DFT (PBEsol) predicts that Ag3Al2InSe6 in I-4, tetragonal has an elastic constant C13 of 51.69 GPa, an elastic constant C33 of 69.30 GPa, an elastic constant C44 of 21.65 GPa and a Poisson's ratio (Hill average) of 0.370. DFT (PBEsol) gives CsLa2O4Rb in P-6m2, hexagonal an elastic constant C13 of 32.05 GPa, an elastic constant C33 of 105.0 GPa, an elastic constant C44 of 16.90 GPa, a Poisson's ratio (Hill average) of 0.307, a longitudinal speed of sound in a polycrystal of 4.396 km/s and a transverse speed of sound in a polycrystal of 2.321 km/s. DFT (PBEsol) gives Au2CrPd in P4/mmm, tetragonal an elastic constant C13 of 153.2 GPa, an elastic constant C33 of 211.3 GPa, an elastic constant C44 of 84.52 GPa, a largest spin moment on one atom of 3.588 μB, a Poisson's ratio (Hill average) of 0.360 and a longitudinal speed of sound in a polycrystal of 4.062 km/s. DFT (PBEsol) predicts that AgCu2Pt in I4/mmm, tetragonal has an elastic constant C13 of 171.4 GPa, an elastic constant C33 of 190.5 GPa, an elastic constant C44 of 103.3 GPa, a Poisson's ratio (Hill average) of 0.364, a longitudinal speed of sound in a polycrystal of 4.386 km/s and a transverse speed of sound in a polycrystal of 2.025 km/s. DFT (PBEsol) gives GaNiTa in P-6m2, hexagonal an elastic constant C13 of 129.5 GPa, an elastic constant C33 of 310.4 GPa, an elastic constant C44 of 88.74 GPa, a Poisson's ratio (Hill average) of 0.297, a longitudinal speed of sound in a polycrystal of 5.161 km/s and a transverse speed of sound in a polycrystal of 2.772 km/s. DFT (PBEsol) gives Ga2NiRh3 in P4/mmm, tetragonal an elastic constant C13 of 190.3 GPa, an elastic constant C33 of 293.5 GPa, an elastic constant C44 of 107.9 GPa, a largest spin moment on one atom of 0.818 μB, a Poisson's ratio (Hill average) of 0.344 and a longitudinal speed of sound in a polycrystal of 5.512 km/s. DFT (PBEsol) predicts that Co8Mo in I4/mmm, tetragonal has an elastic constant C13 of 204.8 GPa, an elastic constant C33 of 350.2 GPa, an elastic constant C44 of 175.4 GPa, a largest spin moment on one atom of 1.287 μB, a Poisson's ratio (Hill average) of 0.289 and a longitudinal speed of sound in a polycrystal of 6.506 km/s. DFT (PBEsol) gives BPSe4 in I-4, tetragonal an elastic constant C13 of 28.98 GPa, an elastic constant C33 of 51.46 GPa, an elastic constant C44 of 34.09 GPa, a Poisson's ratio (Hill average) of 0.228, a longitudinal speed of sound in a polycrystal of 3.603 km/s and a transverse speed of sound in a polycrystal of 2.138 km/s. r2SCAN meta-GGA predicts that Zn2GaPN4 in I-4 has an elastic constant C13 of 159.7 GPa, an elastic constant C33 of 284.2 GPa, an elastic constant C44 of 155.8 GPa, a Poisson's ratio (Hill average) of 0.268, a longitudinal speed of sound in a polycrystal of 7.847 km/s and a transverse speed of sound in a polycrystal of 4.419 km/s. DFT (PBEsol) gives CrN5Ti4 in I4/mmm, tetragonal (remark: not the ground state) an elastic constant C13 of 130.7 GPa, an elastic constant C33 of 628.4 GPa, an elastic constant C44 of 149.8 GPa, a largest spin moment on one atom of 2.010 μB, a Poisson's ratio (Hill average) of 0.239 and a longitudinal speed of sound in a polycrystal of 9.778 km/s. DFT (PBEsol) gives FrLuS2 in P63/mmc, hexagonal an elastic constant C13 of 26.38 GPa, an elastic constant C33 of 100.9 GPa, an elastic constant C44 of 26.58 GPa, a Poisson's ratio (Hill average) of 0.248, a longitudinal speed of sound in a polycrystal of 3.505 km/s and a transverse speed of sound in a polycrystal of 2.028 km/s. SOGGA gives C2SiTi in P-4m2, tetragonal an elastic constant C13 of 142.5 GPa, an elastic constant C33 of 301.5 GPa, an elastic constant C44 of 41.86 GPa and a Poisson's ratio (Hill average) of 0.374. DFT (PBEsol) gives CoPt4 in I4/m an elastic constant C13 of 228.9 GPa, an elastic constant C33 of 352.7 GPa, an elastic constant C44 of 129.1 GPa, a largest spin moment on one atom of 1.986 μB, a Poisson's ratio (Hill average) of 0.340 and a longitudinal speed of sound in a polycrystal of 4.517 km/s. DFT (PBEsol) gives W4Mn in I4/m an elastic constant C13 of 208.1 GPa, an elastic constant C33 of 453.1 GPa, an elastic constant C44 of 125.6 GPa, a largest spin moment on one atom of 1.370 μB, a Poisson's ratio (Hill average) of 0.312 and a longitudinal speed of sound in a polycrystal of 5.091 km/s. Experiment gives CoFe0.5Al0.5 (Pm-3m) an ordered moment of 2.68 μB (film, 10 nm, for Fe, 300 K, XMCD sum rules). DFT (PBEsol) gives Co2FeAl in I4/mmm an elastic constant C13 of 166.2 GPa, an elastic constant C33 of 295.2 GPa, an elastic constant C44 of 155.7 GPa, a largest spin moment on one atom of 2.736 μB, a Poisson's ratio (Hill average) of 0.277 and a longitudinal speed of sound in a polycrystal of 6.888 km/s. DFT (PBEsol) predicts that Fe3Pt4Cu in P4/mmm has an elastic constant C13 of 178.7 GPa, an elastic constant C33 of 314.9 GPa, an elastic constant C44 of 122.6 GPa, a largest spin moment on one atom of 2.887 μB and a Poisson's ratio (Hill average) of 0.308.